{"formula": "InGaBP3", "sg": "P3m1", "xc": "PET-OMat-S (machine-learned potential)", "formation energy [eV/atom]": 0.0}
{"formula": "bcc gold", "case": "(110) facet, film thickness 6.9 Å", "xc": "r2SCAN", "work function [eV]": 5.2, "measured": "Au (fcc, Fm-3m): work function 5.37 eV ((110) face)"}